Simulation summary

[PBEsol] NbMnFe in Imma, #74: volume = 12.5 Å^3/atom
[r2SCAN+rVV10] Cu3Ag3Al2 in P21/m, 2 + 2 superlattice: volume = 14.3 Å^3/atom
[rVV10] Ba2PtAu in R3m: average DOS within approximately ±0.4 eV of the Fermi level = 0.714 states/eV per atom
[WC] BaMgCoGa2 in P4/mmm, #123: average DOS within approximately ±0.4 eV of the Fermi level = 0.513 states/eV per atom
[rVV10] U2CuAuSn2 in P-6m2, #187, periodic 1/1 multilayer: net spin moment = 0.89 μ_B/atom
[HSE06] Mn2Rh2Co2AlGa in P-4m2, #115, periodic 1/1 multilayer (remark: doubtful: it includes the strain energy of another functional's geometry): ΔE_f = -0.57 eV per atom
[r²SCAN] WCo4Pt in F-43m, #216: theoretical density = 13.96 g cm⁻³, average nearest-neighbour interatomic distance = 2.476 Å, unit cell dimension a = 6.637 Å, mean bond length at the W site for 16-fold coordination = 2.782 Å
[HSE06] NbRuCoPt in Pmmm, #47: average DOS within approximately ±0.4 eV of the Fermi level = 0.330 states/eV per atom
[MACE-MPA-0 (machine-learned potential)] Ag2AlGaO4 in P-3m1, 3 + 3 superlattice: ΔE_f = -1.73 eV per atom
[PBEsol] WN2 in P-6m2, #187: volume = 9.4 Å^3/atom [measured: WN2 (R-3m): volume = 13.18 Å³/atom (diffraction)]
[MACE-MPA-0 (machine-learned potential)] NiPtAu2Ag4 in Pc, #7, periodic 2/2 multilayer: Hill shear modulus = 32.39 GPa, isotropic Young's modulus in the Voigt–Reuss–Hill (VRH) scheme = 88.72 GPa, Poisson's ratio ν_H in the Hill approximation = 0.369, longitudinal wave velocity of the polycrystalline aggregate = 3.426 km s⁻¹, transverse wave speed c_T in a polycrystalline solid = 1.559 km s⁻¹, Debye temperature Θ_D from the average sound velocity = 204.3 K
[HSE06] C49 TiSi2 in Cmcm, #63: calculated E_gap = 0.00 eV [measured: band gap = 0 eV (C49, metallic, no gap)]
[PET-MAD-S 1.6 (machine-learned potential)] Ba2Ga6SiGe in Amm2, #38, periodic 1/1 multilayer: ΔE_f = -0.45 eV per atom
[r²SCAN] Ba2LiCuAs2 in Amm2, #38, periodic 2/2 multilayer: directionally averaged hole effective mass (harmonic mean) = 0.426 m₀
[HSE06] Ca2MgBeSb2H2 in P3m1, #156, periodic 3/3 multilayer: volume = 19.8 Å^3/atom
[HSE06] BaScN3 in Pm-3m, #221: ΔE_f = 0.39 eV per atom
[SevenNet-0 (machine-learned potential)] ZrVCN in Pmma, #51: Debye temperature Θ_D from the average sound velocity = 596.8 K
[HSE06] MoN2 in P-6m2: unit cell dimension a = 2.887 Å, cell length c = 3.851 Å, theoretical density = 7.406 g cm⁻³, average nearest-neighbour interatomic distance = 1.616 Å, mean bond length at the Mo site for 6-fold coordination = 2.072 Å
[HSE06] Rb4ZnCdPbSn in Cm, #8: volume = 42.2 Å^3/atom
[BEEF-vdW] RuSiTe4 in Pca21, 2 + 2 superlattice: average DOS within approximately ±0.4 eV of the Fermi level = 0.391 states/eV per atom
[PET-OMat-S (machine-learned potential)] Mg2Pd3Au3 in P21/m, #11, periodic 2/2 multilayer: compression modulus = 115 GPa
[PBEsol] HfZrCN in P-3m1, #164, periodic 4/4 multilayer: average DOS within approximately ±0.4 eV of the Fermi level = 0.226 states/eV per atom
[r²SCAN] CaPd2SnSi in I4mm: volume = 19.9 Å^3/atom
[PET-OMat-S (machine-learned potential)] CaLaCu2Si4 in Amm2, #38: ΔE_f = -0.49 eV per atom